Calculated properties

formula & symmetry & case & measured & functional & remark & result \\
\hline
Ni3Au3Sn2 & R-3m & - & - & PBEsol & - & volumetric mass density 13.17 g/cm^3; mean nearest-neighbour distance 2.582 Å; a-axis length 4.311 Å; c-axis lattice parameter 23.61 Å; average first-shell bond length around the Ni site 2.699 Å \\
Co2 Ni7 Y3 & R$\bar{3}$m & - & - & PBE & - & a-axis length 4.956 Å; c-axis lattice parameter 24.41 Å \\
Hf2 Mo1 N4 Zr1 & P4mm & - & - & PET-OMat-S (machine-learned potential) & without LO-TO splitting & highest-frequency Γ mode without LO–TO splitting 625 cm-1 \\
Ge1 Ni3 Pd1 Si1 & Pmma & - & - & PET-OMat-S (machine-learned potential) & - & K$_{0}$ 173 GPa \\
Bi1 Cs2 F6 Hg1 & Fm$\bar{3}$m & at 3 GPa & - & PBEsol & - & a-axis length 9.353 Å; volumetric mass density 6.408 g/cm^3; mean nearest-neighbour distance 2.462 Å \\
Hf1 In2 Mg1 O6 & P$\bar{3}$m1 & - & - & mBJ & - & conduction-band effective mass 0.45 m_0 \\
Al1 As7 Ga4 In2 & Imm2 & - & - & PET-OMat-S+D3(BJ) (machine-learned potential) & - & frequency of the lowest Γ-point optical mode (negative values denote imaginary frequencies) 38.25 cm-1 \\
ordered W$_{0.25}$Mo$_{0.75}$Se$_{2}$ & Imm2 & biaxial ε$_{∥}$ = -0.8%, (010) plane & - & PBE+D3(BJ) & - & atomic volume 19.5 A^3/atom \\
Ag2 Cl3 P3 Ta2 & Amm2 & - & - & PBE & - & a-axis length 8.930 Å; unit-cell parameter b 3.209 Å; c-axis lattice parameter 13.82 Å; volumetric mass density 6.514 g/cm^3; mean nearest-neighbour distance 2.519 Å \\
Bi1 Cd2 O6 Ta1 & R$\bar{3}$ & biaxial ε$_{∥}$ = -1%, (0001) plane & - & MACE-MPA-0 (machine-learned potential) & - & ΔE vs. the undeformed cell 2.280 meV per atom; direction-averaged in-plane stress σ$_{ip}$ (positive for tension) -2.580 GPa \\
Al1 Ga2 In1 O6 & R3 & 23% unlike-species pairs, R3 ordering & - & PBEsol & doubtful: it includes the strain energy of another functional's geometry & energy measured from that of the R3 ordering with an unlike-pair fraction of 54% 5.333 meV per atom \\
hafnium dioxide (HfO$_{2}$) & C2/m & - & HfO2 (P21/c): volume 11.53 Å³/atom (diffraction) & PBEsol & - & atomic volume 14.2 A^3/atom \\
Pt3 Si4 Ti1 & Pm & - & - & r2SCAN & - & density of states N(E) averaged over approximately E$_{F}$ ± 0.2 eV 0.500 states/eV per atom \\
Ag1 Cu1 In1 Ni1 & Pmmm & - & - & PBEsol & - & atomic volume 14.5 A^3/atom \\
Pb3 Sc5 & P6$_{3}$/mcm & - & formation enthalpy -490 kJ/mol (give or take 0.03, by direct synthesis calorimetry) & optB88-vdW & doubtful: it includes the strain energy of another functional's geometry & formation energy -0.50 eV atom⁻¹ \\
Mg1 Mn6 Sn6 & P6/mmm & - & - & PBE & - & formation energy 0.01 eV atom⁻¹ \\